First-principles data

Pb2SiC (R3m) was studied in DFT-LDA, where its density equals 8.236 g/cm³, its mean distance to the nearest neighbour equals 2.195 Å, its lattice constant a equals 3.553 Å, its lattice constant c equals 25.14 Å and its mean distance from the Pb site to its first shell of neighbours equals 2.759 Å.
Sr2AlBiO6 (Fm-3m) (9 GPa) was studied in DFT-LDA, where its calculated band gap equals 0.71 eV.
WGePbO6 (P2) (0.5 GPa) was studied in HSE06@PBE, where its calculated smallest direct gap equals 5.035 eV.
Within GGA-PBEsol, ZnNi2O4 (Imma) (uniaxial [100] strain of -2.25%) is found to have a lattice constant a of 5.588 Å, a lattice constant b of 5.758 Å, a lattice constant c of 8.408 Å, a density of 6.059 g/cm³, a mean distance to the nearest neighbour of 1.916 Å and a shortest distance from O to its first shell of neighbours of 1.907 Å.
TiNbO4 (Pmma) was studied in r²SCAN (remark: doubtful: the average over energy may be far from the value at the Fermi level itself, and can even change the other way), where its density of states within about 0.4 eV of the Fermi level equals 0.596 states/eV per atom.
Within PBE+D3(BJ), Bi2S2Se (P-3m1) (remark: doubtful: the gap is so narrow that the bands may be crossed or inverted) is found to have a calculated band gap of 0.02 eV.
Ni4S5F3 (Imm2) was studied in GGA-PBE, where its formation energy equals -0.52 eV per atom.
Within GFN1-xTB (tight binding), ordered Ge0.25Si0.75 (P3m1) (2 GPa) is found to have a volume of 22.0 Å³ per atom.
Within MACE-MPA-0 (machine-learned potential), ordered Mg0.8Cd0.2O (R-3m) is found to have a formation energy of -2.47 eV per atom.
Within PET-MAD-S 1.6 (machine-learned potential), SrCuSb (P63/mmc) is found to have a volume of 26.1 Å³ per atom.
Within PBE+D3(BJ), CdGeS2 (I4/mcm) (uniaxial [001] strain of +0.75%) is found to have a density of states at the Fermi level of 0.362 states/eV per atom, an energy relative to the unstrained cell of 0.451 meV/atom and a uniaxial stress, positive in tension of 0.774 GPa.
Within GGA-PBEsol, a 2D slab of PbS (lattice fixed to that of SnS) is found to have an electron affinity of 2.79 eV.
Within GGA-PBE, ordered In0.5Ga0.5P (Pmc21) (Pm ordering, 67% unlike pairs) is found to have an energy relative to the P3m1 order of -20.04 meV/atom.
Within GGA-PBEsol, ordered W0.5Mo0.5O3 (P4/n) (uniaxial [100] strain of -1%) is found to have a calculated smallest direct gap of 0.809 eV.
Within GGA-PBEsol, ordered Si0.5Ge0.5 (I-4m2) (uniaxial [110] strain of +3%) (remark: without LO-TO splitting) is found to have a highest zone-center phonon frequency of 464 cm⁻¹. In the lab, Si0.5Ge0.5 (diamond-type random alloy, Fd-3m) shows a highest zone-centre phonon of 490 cm⁻¹ (film, 300 K, Raman scattering).
Within MACE-MPA-0 (machine-learned potential), Hf4TaC5 (I4/mmm) is found to have a bulk modulus of 306 GPa.
Within r²SCAN, Si4GeSn3 (P2) (-3% biaxial strain in the (001) plane, other dimensions held) is found to have a density of states within about 0.2 eV of the Fermi level of 0.020 states/eV per atom, an energy relative to the unstrained cell of 24.21 meV/atom and a mean in-plane stress, positive in tension of -5.413 GPa.
Within GGA-PBE, Al3Sb2As (P3m1) is found to have a mean electron effective mass of 0.09 electron masses.
rock-salt SrS (Fm-3m) (+3% uniaxial strain along [001]) was studied in r²SCAN, where its density equals 3.525 g/cm³, its mean distance to the nearest neighbour equals 3.010 Å, its shortest distance from S to its first shell of neighbours equals 3.010 Å, its longest distance from S to its first shell of neighbours equals 3.112 Å and its mean transverse strain equals -0.396 %. In experiments on unstrained SrS (Fm-3m), the density is 3.67 g/cm³ (x-ray).
Sc2GaN3 (P63/mmc) was studied in GGA-PBE, where its calculated band gap equals 1.27 eV.
BaPb3Al2Nb2O12 (I4mm) was studied in GGA-PBEsol, where its volume equals 12.3 Å³ per atom.
ordered Ba0.5Sr0.5HfO3 (P4/mmm) (biaxially strained by +3% in the (001) plane, cell otherwise fixed) was studied in GGA-PBEsol, where its calculated band gap equals 3.40 eV.
Within SevenNet-0 (machine-learned potential), Zr2V (P-6m2) is found to have a formation energy of 0.31 eV per atom.
Within GGA-PBEsol, Ni5AuZn6 (Pmmm) is found to have a lattice constant a of 3.386 Å, a lattice constant b of 5.355 Å, a lattice constant c of 8.036 Å, a density of 10.06 g/cm³, a mean distance to the nearest neighbour of 2.511 Å and a shortest distance from Zn to its first shell of neighbours of 2.481 Å.
AgCuS (Cmcm) was studied in PBE+D3(BJ), where its formation energy equals -0.11 eV per atom.
Nd2ZnVO6 (P4/mmm) was studied in MACE-MPA-0 (machine-learned potential), where its lowest optical phonon at the zone centre (negative if imaginary) equals -122.0 cm⁻¹.
Within GGA-PBE, KScF4 (I-4m2) is found to have a density of 2.513 g/cm³, a mean distance to the nearest neighbour of 2.069 Å, a lattice constant a of 7.786 Å, a lattice constant c of 3.489 Å and a mean distance from the Sc site to its 4 nearest neighbours of 1.929 Å.
A 2D slab of FeOCl was studied in PBE+U (remark: not the ground state; doubtful), where its ionization potential equals 6.94 eV.
Within rev-vdW-DF2, AlTiGeN (P-6m2) (remark: doubtful) is found to have a density of states within about 0.2 eV of the Fermi level of 0.335 states/eV per atom.
ordered GaTe0.5Se0.25S0.25 (P3m1) was studied in PBE+D3(BJ), where its bulk modulus equals 30 GPa.
A 2D slab of Hf2PtS5Se was studied in HSE06@PBE, where its calculated smallest direct gap equals 2.132 eV.
Within GGA-PBE, Gd2O3 (C2/m) is found to have a density of 8.321 g/cm³, a mean distance to the nearest neighbour of 2.325 Å, a lattice constant a of 6.487 Å, a lattice constant b of 3.742 Å, a lattice constant c of 5.960 Å and a β of the conventional cell of 90.05 °. When Gd2O3 (body-centred cubic, Ia-3) is measured, the density is 7.407 g/cm³ (288 K).